First-principles data

Compound & Space group & System & Theory & Remark & Result & measured \\
\hline
MnGeAs2 & I-42d & - & r2SCAN+D3 & in its own antiferromagnetic order & net magnetization 0.00 μ_B/atom & - \\
Ce3Ga3Ge2O10S3 & P-62c & - & HSE06+D3 & - & net magnetization 0.05 μ_B/atom & - \\
cubic NaClO₃ & - & - & HSE06+D3 & - & cell length a 6.500 Å & a = 6.58 Å (G0_1 (NaClO3 type), diffraction) \\
Cu3Mg(OH)6Cl2 & P-3m1 & - & HSE06+D3 & - & net magnetization 0.17 μ_B/atom & - \\
karrooite (MgTi₂O₅) & - & structure from r2SCAN relaxation & an optimally tuned hybrid & - & calculated E_g^dir 5.07 eV & band gap = 3.6 eV (298 K) \\
orthorhombic TbMnO₃ & - & - & r2SCAN+rVV10 & without LO-TO splitting & maximum zone-center phonon frequency (no LO-TO splitting) 656 cm-1 & highest zone-centre phonon = 644.4 cm⁻¹ (orthorhombic perovskite, single crystal, 300 K, far-infrared reflectivity) \\
FeTe₂O₅Br & P2₁/c & - & LAK & - & cell length a 13.629 Å; b lattice parameter 6.671 Å; lattice parameter c 14.667 Å; β 107.47 deg & - \\
MAX-phase Ti₂GaN & - & - & optB88-vdW & - & formation enthalpy -1.31 eV per atom & - \\